First-principles data

r2SCAN meta-GGA run on zirconium disilicide in Fddd finished: theoretical band gap = 0.00 eV [measured: ZrSi2 (Cmcm): band gap = 0 eV (metallic, no gap)]
r2SCAN meta-GGA run on CdAu₃ in Pm3̄m finished: theoretical band gap = 0.00 eV
HSE06 hybrid DFT run on Hg₂SCN in C2/m finished: theoretical band gap = 1.17 eV
HSE06 hybrid DFT run on YCuCl4 in I41/a finished: theoretical band gap = 3.91 eV
HSE06 hybrid DFT run on strontium orthoarsenate in R3̄m finished: theoretical band gap = 6.15 eV
r2SCAN meta-GGA run on Cu₄RbPoS₂ in R3̄m finished: theoretical band gap = 0.00 eV
DD-RSH-CAM with spin-orbit coupling run on BiBa₄AsO in I4mm finished: theoretical band gap = 0.81 eV
DD-r2SCANH with spin-orbit coupling run on rhombohedral lanthanum aluminum oxide finished: theoretical band gap = 6.24 eV [measured: band gap = 5.6 eV (single crystal, optical measurement)]
DFT (PBEsol) run on Al₂AcSi₂ in I4/mmm finished: theoretical band gap = 0.00 eV
r2SCAN meta-GGA run on AlLuF₆ in P4₂/n finished: theoretical band gap = 7.59 eV
HSE06 hybrid DFT run on Cs2TlBiCl6 in R-3 finished: theoretical band gap = 3.08 eV
HSE06 hybrid DFT run on AlBiBa₂O₆ in Fm3̄m finished: theoretical band gap = 1.46 eV
G0W0 with spin-orbit coupling run on Bi₃Ba₄KO in I4/mcm finished: theoretical band gap = 1.44 eV
HSE06 hybrid DFT run on scheelite scandium orthovanadate finished: theoretical band gap = 3.98 eV [measured: ScVO4 (I41/amd): optical gap = 3.49 eV (77 K, lowest band of the luminescence excitation spectrum)]
r2SCANh run on PdCuCs₃S₄ in Cmc2₁ finished: theoretical band gap = 1.18 eV
HSE06 hybrid DFT run on BaS3 in P-421m finished: theoretical band gap = 2.48 eV [measured: BaS3 (P-421m): band gap = 2.6 eV (film, 295 K, optical transmission)]